Simulation summary

Q: What does r²SCAN give for Si5As6O25 in P-1?
A: The volume is 13.3 A^3/atom.

Q: What does r²SCAN+U give for rhombohedral CaFe2Sb2(PO4)6 in #148?
A: The volume is 12.7 A^3/atom.

Q: What does r²SCAN give for cubic LaNi4Cd in #216?
A: The volume is 15.1 A^3/atom.

Task: estimate the r²SCAN+rVV10 result for tetragonal K3Nb14Bi4 in #123 (spin polarization neglected).
Answer: volume 27.5 A^3/atom

Q: What does r²SCAN+U give for Cu2V2O7 in P-1?
A: The volume is 12.2 A^3/atom.
In experiments on it, the volume is 12.24 Å³/atom (diffraction).

Q: What does r²SCAN give for CsB4O6 in P-3?
A: The volume is 13.7 A^3/atom.

Task: estimate the r²SCAN result for KW19N30 in Amm2.
Answer: volume 11.8 A^3/atom

Q: What does HSE06 give for MgZn5O6 in P31m?
A: The volume is 11.9 A^3/atom.

Q: What does r²SCAN give for cubic PaNi5 in #216?
A: The volume is 12.9 A^3/atom.

Task: estimate the r²SCAN result for Tl4AgNb3O14 in R-3m.
Answer: volume 13.2 A^3/atom

Task: estimate the r²SCAN result for RhIr3Si2 in P-4m2.
Answer: volume 14.6 A^3/atom

Q: What does r²SCAN+rVV10 give for orthorhombic TaAlSi38C40 in #25?
A: The volume is 10.4 A^3/atom.

Task: estimate the r²SCAN+rVV10 result for rhombohedral Li2VF6 in #148.
Answer: volume 10.2 A^3/atom

Task: estimate the r²SCAN result for tetragonal Cr46Rh7Al6 in #139.
Answer: volume 13.1 A^3/atom

Q: What does r²SCAN give for triclinic Li2CaMgAl2N4 in #2?
A: The volume is 10.7 A^3/atom.

Task: estimate the r²SCAN result for trigonal Mg6Ti2N in #164.
Answer: volume 18.6 A^3/atom